Computed values

crystal; symmetry; case; method; remark; result; observed
CGeNdNi2; Cmcm, orthorhombic; -; PBE; -; cell volume per atom 15 Å³ per atom; -
Ba2BiNbO6; Pmm2, orthorhombic; -; PBE; doubtful; electron effective mass m* 2.72 m₀; -
HfO8Ti2Zr; C222, orthorhombic; (001) in-plane biaxial strain of +1.5%; PBEsol; -; "cell parameter a 5.573 Å; b-axis lattice constant 10.24 Å; c 5.393 Å; mass density 5.326 g/cm^3; mean distance to the closest neighbouring atom 1.987 Å; shortest Ti nearest-neighbour distance 1.978 Å"; -
Au2N3PRb2Ti2; Fmm2, orthorhombic; -; PBEsol; -; cell volume per atom 24 Å³ per atom; -
IrMn; P4/mmm, tetragonal; biaxially strained by +2.4% in the (001) plane, cell otherwise fixed; PBEsol; -; "mean distance to the closest neighbouring atom 2.629 Å; shortest Ir nearest-neighbour distance 2.629 Å; maximum first-shell bond length around iridium 2.728 Å"; -
F7Fe2K2Na; Ccce, orthorhombic; -; r2SCAN; -; net spin moment 0.0 μB per atom; -
Hg2STe; P3m1; -; PET-MAD-S 1.6 (machine-learned potential); -; "G_Hill 13.41 GPa; Young's modulus (Voigt–Reuss–Hill average) 36.46 GPa; c11 60.27 GPa; c12 35.04 GPa; c13 30.29 GPa; c33 78.21 GPa"; -
dimagnesium titanate; Fd-3m, cubic; P = 10 GPa; r2SCAN; -; cell volume per atom 10 Å³ per atom; -
BaN3Sn; Pm-3m, cubic; P = 3 GPa; PBE; -; average DOS within approximately ±0.2 eV of the Fermi level 1.153 states/eV per atom; -
GdSn3; P4/mmm; -; PBEsol; -; "cell parameter a 4.646 Å; c 4.644 Å; mass density 8.503 g/cm^3; mean distance to the closest neighbouring atom 3.285 Å"; -
cubic GeTe; Fm-3m; -; LAK; -; calculated minimum direct energy gap 0.211 eV; -
β-Ge3N4; P63/m; +2% biaxial strain in the (0001) plane; PBE; -; cell volume per atom 13 Å³ per atom; -
cubic stannous telluride; -; -; PBE; -; cell volume per atom 33 Å³ per atom; volume = 31.45 Å³/atom (diffraction)
Cd5SSe5Zn; Pm, monoclinic; +3.6% axial strain along [010] at fixed cross-section; PBE; -; "mean distance to the closest neighbouring atom 2.619 Å; shortest Zn nearest-neighbour distance 2.502 Å; maximum first-shell bond length around zinc 2.553 Å"; -
paratellurite (tellurium(IV) oxide); -; -; PBE; -; E_f -0.8 eV/atom; formation enthalpy = -77.3 kcal/mol (298 K)
AlBNAs; P-6m2; -; PBE+D3(BJ); -; E_f -0.2 eV/atom; -
GaPb2BiO6; Fm-3m; -; SevenNet-l3i5 (machine-learned potential); -; lowest zone-center optical phonon frequency (negative if imaginary) -197.3 cm^-1; -
AuAgTe4; P2/c; -4.5% biaxial strain in the (100) plane; r2SCAN; -; cell volume per atom 28 Å³ per atom; unstrained AuAgTe4 (P2/c): volume = 27.81 Å³/atom (diffraction)
ordered Ge0.25Si0.75O2; C2, monoclinic; (001) in-plane biaxial strain of -1%; PBEsol; -; "reciprocal of the direction-averaged inverse hole effective mass 2.416 m₀; E_strained − E_unstrained 0.711 meV per atom; mean biaxial stress (tension positive) -0.524 GPa"; -
InAlPSb; P3m1; -; MACE-MPA-0 (machine-learned potential); without LO-TO splitting; highest phonon wavenumber at q = 0 (without LO–TO splitting) 398 cm^-1; -
Co3Ni2Si10; Immm; +1.2% uniaxial strain along [100]; PET-OMat-S (machine-learned potential); -; cell volume per atom 13 Å³ per atom; -
HfMg4O8Si; C2/m, monoclinic; -2% axial strain in the [010] direction; SCAN; -; calculated E_gap 3.9 eV; -
vanadyl molybdate; P4/n, tetragonal; biaxially strained by +2.4% in the (001) plane, cell otherwise fixed; r2SCAN; -; maximum atom-resolved spin moment 0.950 Bohr magnetons; unstrained VMoO5 (P4/n): ordered moment = 0.41 μB (for V, 2 K, neutron powder diffraction)
Cd4ClISb6; C2, monoclinic; -; PET-OMat-S (machine-learned potential); -; cell volume per atom 35 Å³ per atom; -